Br3LiSn (Cmc2_1) | r2SCAN+rVV10 | mean atomic volume: 31.2 Å³ per atom
F6MgO2V2 (P1) | r2SCAN+U | mean atomic volume: 14.6 Å³ per atom
AsPd14Zn (Amm2) | r²SCAN | mean atomic volume: 14.9 Å³ per atom
O6PuScSr (P-31c) | r2SCAN+U | mean atomic volume: 15.2 Å³ per atom
Y2IrSi (Amm2) | r²SCAN | mean atomic volume: 22.0 Å³ per atom
Pd3VS4 (P-43m) | r²SCAN | mean atomic volume: 22.6 Å³ per atom
I6MgSc2 (C2/m) | r2SCAN+rVV10 | mean atomic volume: 33.7 Å³ per atom
Ca7N2Tl3 (Cmmm) | r²SCAN | mean atomic volume: 24.5 Å³ per atom [experiment: volume = 24.67 Å³/atom (diffraction)]